DFT results

We ran r2SCAN meta-GGA on the neutral Va_H defect in cubic LiCa₂TcH₆ in Fm3̄m, cubic (pure-element reservoirs, 40-atom supercell) and found that its defect formation enthalpy ΔHf is 1.75 eV.

We ran r2SCAN+rVV10 on trigonal LiYCu₂P₂ in P3̄m1, trigonal and found that its atomic volume is 14.8 Å^3/atom.

When a monoclinic Li₅CuO₄(100) slab in C2/m, monoclinic (4.5 Å thin film) is calculated with HSEsol, the calculated minimum vertical band gap is 2.682 eV.

When a sheet of monoclinic Nb₃WSe₈ in Cm, monoclinic (1-layer-thick film) is calculated with OFR2 (remark: doubtful: it includes the strain energy of another functional's geometry), the ΔHf is -0.82 eV/atom.

When tetragonal InPO₄ in I4̄, tetragonal is calculated with GGA-PBEsol (remark: doubtful), the hole effective mass (harmonic mean over directions) is 4.337 mₑ.

When a tetragonal Ta₄VMn₅(101) slab in P4/mmm, tetragonal (11.7 Å thin film) is calculated with HSE06 hybrid DFT, the E_vac − EF is 3.81 eV.

We ran GGA-PBEsol on the Sb_Ta defect in tetragonal Ta₄N₅ in I4/m, tetragonal (6.25% Sb doping) and found that its average DOS within approximately ±0.4 eV of the Fermi level is 0.219 states/eV per atom.

When the Ag_Zn defect (site 1 of 2) in orthorhombic BeZn₃O₄ in Pmn2₁, orthorhombic (1 in every 12 substituted) is calculated with HSE06 hybrid DFT, the calculated maximum bandgap in the neighbourhood of the Fermi energy is 1.818 eV, the calculated E_gap (HOMO-LUMO) is 1.078 eV, the M_tot per cell is 1 μB and the largest on-site spin moment is 0.386 μB.

When an orthorhombic BaMgS₂(100) slab in Pnma, orthorhombic (7.1 Å thin film) is calculated with HISS+SOC, the electron affinity χ is 3.13 eV.

We ran GGA-PBEsol on the (110) surface of ZrTiSi4 in Pmma (7.6 Å film) and found that its average DOS within approximately ±0.2 eV of the Fermi level is 0.382 states/eV per atom.

We ran rev-vdW-DF2 on a sheet of monoclinic TeS₂ in C2, monoclinic (1-layer-thick film) (remark: doubtful: it relaxed to a cell whose proportions differ from the given one's by over 8%) and found that its ionization potential (IP) is 5.87 eV.

We ran HSE06 hybrid DFT on tetragonal RbF₂ in I4/mmm, tetragonal and found that its atomic volume is 19.7 Å^3/atom.

We ran r2SCAN+rVV10 on a monoclinic MnFe₂Ni₃(100) slab in C2/m, monoclinic (14.9 Å thin film) and found that its calculated E_gap is 0.00 eV.

When La3Y2Sn3 in P63/mcm is calculated with r2SCAN meta-GGA, the cell parameter a is 9.312 Å and the c-axis lattice parameter is 6.830 Å.

We ran r2SCAN meta-GGA on monoclinic CoGe and found that its cell parameter a is 11.60 Å, its b-axis lattice constant is 3.711 Å, its c-axis lattice parameter is 4.876 Å, its crystal density is 8.435 g cm⁻³, its mean NN distance is 2.371 Å and its lattice parameter β (conventional cell) is 99.27 degrees. Measurements on CoGe (C2/m) find a = 11.65, b = 3.807, c = 4.945 Å (on the paper's own axes) and a density of 8.24 g/cm³ (Ni3Sn4 type, pycnometric).

When an orthorhombic ordered InP₀.₅As₀.₅(100) slab in Pca2₁, orthorhombic (10.9 Å thin film) is calculated with r2SCAN meta-GGA, the ionization potential (IP) is 5.17 eV.

When Ti8SiGeC4S2 in Imm2 is calculated with vdW-DF3-opt2, the calculated E_gap is 0.00 eV.

When the Mg_Zn defect (site 1 of 6) in triclinic AgZn₃InS₅ in P1, triclinic (1 in every 12 substituted) is calculated with DD-RSH-CAM, the calculated maximum bandgap in the neighbourhood of the Fermi energy is 3.101 eV and the calculated E_gap (HOMO-LUMO) is 3.101 eV.

We ran HSE06 hybrid DFT on orthorhombic Ba₈Cu₃Au₃Zn₂ in Fmm2, orthorhombic and found that its average DOS within approximately ±0.4 eV of the Fermi level is 0.626 states/eV per atom and its Ba₄Au₃Zn–Ba₄Cu₃Zn mixing energy (Pmm2 endmembers as reference) is -5.518 meV atom⁻¹.

When the (10-10) surface of V2Mo3Cr4 in P-3m1 (14.5 Å film) is calculated with HSE06 hybrid DFT, the E_vac − EF is 4.10 eV.

We ran GGA-PBEsol on the (100) surface of MgIrP in Pnma (12.7 Å film) (remark: doubtful) and found that its average DOS within approximately ±0.2 eV of the Fermi level is 0.422 states/eV per atom.

We ran r2SCAN meta-GGA on a neutral As vacancy (site 2 of 3) in In6P2As3Sb in C2 (36-atom cell) and found that its average displacement of first-nearest-neighbor atoms away from the defect site is -0.133 Å and its maximum displacement of a host atom from its unrelaxed position is 0.921 Å.

When tetragonal PtCoCu₂ in I4̄m2, tetragonal is calculated with r2SCAN meta-GGA, the average DOS within approximately ±0.4 eV of the Fermi level is 0.618 states/eV per atom, the spin polarization near the Fermi level is -53.72 %, the largest on-site spin moment is 2.064 μB and the PtCu₃–PtCo₃ mixing energy (I4/mmm endmembers as reference) is 90.23 meV atom⁻¹.

We ran optB88-vdW on the neutral S_Te defect in monoclinic HfZrS₃Te in P2/m, monoclinic (pure-element reservoirs, 24-atom supercell) (remark: doubtful: it includes the strain energy of another functional's geometry) and found that its defect formation enthalpy ΔHf is -1.36 eV.